With DD-r2SCANH, we obtain for R-13 in Cmc2<sub>1</sub>, no. 36 (6 GPa) a calculated smallest direct gap of 11.63 eV.
With PBEsol0, we obtain for AlSiP in R3m (+2.25% biaxial strain in the (11-20) plane) a calculated smallest direct gap of 3.140 eV.
With DFT-HSE06, we obtain for lithium niobite in P6<sub>3</sub>/mmc, no. 194 (under biaxial strain of +2% in the (10-10) plane, other dimensions fixed) a calculated smallest direct gap of 2.262 eV, an energy difference ΔE with respect to the unstrained lattice of 8.994 meV per atom and an average in-plane stress (tensile positive) of 7.305 GPa.
With rVV10, we obtain for bismuth selenochloride in P3m1, no. 156 a calculated smallest direct gap of 1.091 eV.
With r2SCAN50, we obtain for Cs2Pd3Se4 in Fmmm a calculated smallest direct gap of 4.653 eV.
In the lab, unstrained BaSe3 (P-421m) shows a smallest direct gap of 1.7 eV (powder, optical absorption edge). With LMBJ, we obtain for BaSe3 in P-421m (+1.2% uniaxial strain along [100]) a calculated smallest direct gap of 1.607 eV.
Calculations on Al<sub>2</sub>PSb in R3m, no. 160 (3 GPa) with SOGGA11-X yield a calculated smallest direct gap of 2.853 eV.
As measured, unstrained CdS (sphalerite, F-43m) has a band gap of 2.42 eV (298 K). With SCAN, we obtain for hawleyite (cadmium(II) sulfide) ((111) biaxial strain, ε = +3%) a calculated smallest direct gap of 1.208 eV.
With DFT-r2SCAN, we obtain for Mo<sub>3</sub>WO<sub>12</sub> in P1, no. 1 a calculated smallest direct gap of 2.132 eV.
With DFT-PBEsol, we obtain for Na<sub>2</sub>TlNbO<sub>4</sub> in I-42m, no. 121 ((001) biaxial strain, ε = -3%) a calculated smallest direct gap of 3.393 eV.
Calculations on GaAl<sub>2</sub>PSb<sub>2</sub> in P3m1, no. 156 ((0001) biaxial strain, ε = +1.2%) with DFT-HSE06 yield a calculated smallest direct gap of 0.184 eV.
In experiments on Sc2Se3 (Fddd), the band gap is 2.13 eV. Calculations on scandium(III) selenide in Immm, no. 71 with DFT-r2SCAN yield a calculated smallest direct gap of 1.590 eV.
With HSE06+D3, we obtain for BCl in P4<sub>2</sub>/nmc, no. 137 (1 GPa) a calculated smallest direct gap of 4.269 eV.
Calculations on Cs3RbPd2Te4 in C2 with DFT-r2SCAN yield a calculated smallest direct gap of 1.232 eV.
Calculations on HgAlSF in P3m1, no. 156 with HSE06+D3 yield a calculated smallest direct gap of 2.211 eV.
With LC-ωPBE, we obtain for strontium metasilicate in Pm-3m, no. 221 (-1.5% [110] uniaxial strain) a calculated smallest direct gap of 11.33 eV.